DFT results

PtNiGe2 (space group Pmn21), under biaxial strain of +0.5% in the (001) plane / r²SCAN / cell volume per atom 15.0 Å³/atom
wurtzite indium(III) nitride (space group P63mc), under biaxial strain of -0.5% in the (11-20) plane / SevenNet-l3i5+D3(BJ) (machine-learned potential) / cell volume per atom 15.7 Å³/atom; vs expt.: unstrained InN (P63mc): volume 15.39 Å³/atom (diffraction)